DFT results

When FeCoLuO<sub>4</sub> (R3m) is calculated with PET-OMat-S (machine-learned potential) (remark: without LO-TO splitting), the highest Γ-point phonon frequency is 639 cm^-1.
We ran PET-OMat-S (machine-learned potential) on YCo4Al8 (I4/mmm) (remark: without LO-TO splitting) and found that its highest Γ-point phonon frequency is 385 cm^-1.
We ran PBEsol on rutile GeO2 (P42/mnm) (remark: without LO-TO splitting) and found that its highest Γ-point phonon frequency is 817 cm^-1. Experimentally, it has a highest zone-centre phonon of 870 cm⁻¹ (rutile, single crystal, nonpolarized backscattering Raman).
When SnCuAg<sub>2</sub> (P2<sub>1</sub>/m) is calculated with PET-OMat-S (machine-learned potential) (remark: without LO-TO splitting), the highest Γ-point phonon frequency is 161 cm^-1.
When Cu<sub>2</sub>O (Pn-3m) (ε_[111] = +1.5%, uniaxial) is calculated with PBE+U (remark: without LO-TO splitting), the highest Γ-point phonon frequency is 593 cm^-1. Experimentally, unstrained Cu2O (Pn-3m) has a highest zone-centre phonon of 637 cm⁻¹ (Γ4- (Γ15-) mode).
When ordered Si<sub>0.5</sub>Ge<sub>0.5</sub> (P3m1) (at 3 gigapascals) is calculated with Tersoff (force field) (remark: without LO-TO splitting), the highest Γ-point phonon frequency is 537 cm^-1. Experiment gives Si0.5Ge0.5 (diamond-type random alloy, Fd-3m) a highest zone-centre phonon of 490 cm⁻¹ (film, 300 K, Raman scattering).
We ran PBEsol on gamma-Mg<sub>2</sub>GeO<sub>4</sub> (remark: without LO-TO splitting) and found that its highest Γ-point phonon frequency is 744 cm^-1. In experiments on it, the highest zone-centre phonon is 777 cm⁻¹ (powder, Raman).
When hcp Sc (P6<sub>3</sub>/mmc) (at 6 gigapascals) is calculated with r²SCAN (remark: without LO-TO splitting), the highest Γ-point phonon frequency is 273 cm^-1. In experiments on Sc (P63/mmc) at ambient pressure, the highest zone-centre phonon is 230.5 cm⁻¹ (inelastic neutron scattering).